Task: estimate the vdW-DF-cx result for strontianite (SrCO3).
Answer: bulk modulus 63 GPa
When it is measured, the bulk modulus is 58 GPa (strontianite, diamond-anvil direct volume measurement).

Task: estimate the OFR2 result for Heusler AlZrPd2 [Fm-3m].
Answer: volume 16.4 Å³/atom

Q: What does LAK give for NaCl-type CaTe?
A: The elastic constant C33 is 85.7 GPa, the elastic constant C44 is 21.2 GPa and the elastic constant C66 is 21.2 GPa.

Q: What does HSEsol give for MnKCs2F6 [Fm-3m]?
A: The calculated band gap is 3.62 eV.

Task: estimate the r2SCAN+DMFT at 600 K with a fixed double counting, paramagnetic result for Ta2Rb3AsS11 [Cc] (at the r2SCAN+rVV10 geometry).
Answer: calculated band gap 2.60 eV
When it is measured, the optical gap is 2.21 eV (powder, electronic absorption spectroscopy).

Task: estimate the G0W0@HSE06 result for BaLiB9O15 [R-3c] (structure relaxed at the r²SCAN level).
Answer: calculated band gap 9.46 eV

Q: What does r2SCAN+D3 give for α-Sn2Pd?
A: The energy of formation is -0.36 eV/atom.
Experimentally, it has a formation enthalpy of -150 kJ/mol (at 300 K, by direct drop calorimetry).

Q: What does HSE06+D3 give for Sb5O7I [P21/c]?
A: The calculated least direct gap is 3.55 eV.
When it is measured, the optical gap is 3.3 eV (2MC, single crystal, 298 K, optical absorption edge).

Q: What does DFT (r2SCAN) give for baddeleyite-type HfO2?
A: The energy of formation is -3.84 eV/atom.
In experiments on HfO2 (P21/c), the formation enthalpy is -1144.7 kJ/mol (monoclinic, 298 K).

Q: What does PBE0 give for Bi3CsSe5 [Pnma] (at the r2SCAN+rVV10 geometry)?
A: The calculated least direct gap is 2.15 eV.

Q: What does rVV10 give for MnBiO3 [C2/c] (remark: the same as without the splitting, since it is a metal in rVV10)?
A: The highest phonon at Γ with LO-TO splitting is 506 cm⁻¹.

Task: estimate the vdW-DF2 result for Ba2Cu3O4Cl2 [I4/mmm].
Answer: energy of formation -1.83 eV/atom

Q: What does revTPSS give for alpha-BeH2?
A: The bulk modulus is 23 GPa.

Q: What does r2SCAN0 give for Co3LuB2 [P6/mmm]?
A: The volume is 11.1 Å³/atom.
As measured, it has a volume of 10.77 Å³/atom (diffraction).

Q: What does SCAN give for kagome Bi5Ti3Cs?
A: The lattice constant a is 5.762 Å and the lattice constant c is 9.690 Å.

Task: estimate the B3LYP result for InTlP2Se6 [P-1] (remark: it relaxed far from the starting structure).
Answer: calculated least direct gap 2.69 eV

Task: estimate the r2SCAN0 result for zinc-blende BeS.
Answer: calculated band gap 5.04 eV
Experiment gives it a band gap of 5.5 eV.

Q: What does MS2 give for rock-salt LaSb [Fm-3m]?
A: The volume is 34.3 Å³/atom.
Measurements on LaSb (Fm-3m) find a volume of 34.17 Å³/atom (diffraction).

Q: What does vdW-DF2 give for rock-salt CaSe [Fm-3m]?
A: The elastic constant C33 is 99.8 GPa, the elastic constant C44 is 27.6 GPa and the elastic constant C66 is 27.6 GPa.

Q: What does revPBE give for rock-salt EuTe [Fm-3m]?
A: The energy of formation is -1.69 eV/atom.
Experimentally, EuTe (Fm-3m) has a formation enthalpy of -389.9 kJ/mol (rock-salt, 298 K).

Task: estimate the RPBE result for chalcopyrite InLiTe2.
Answer: volume 35.8 Å³/atom

Task: estimate the r2SCANh result for bromargyrite (AgBr).
Answer: elastic constant C33 65.1 GPa, elastic constant C44 7.9 GPa and elastic constant C66 7.9 GPa
Experimentally, AgBr (Fm-3m) has a C44 of 7.28 GPa (rock salt, single crystal).

Q: What does PBE0 give for FeBaF4 [Cmc21] (remark: in its own antiferromagnetic order)?
A: The net moment is 0.00 μB/atom.

Task: estimate the revTPSS result for Cu3Mg(OH)6Cl2 [P-3m1].
Answer: energy of formation -0.95 eV/atom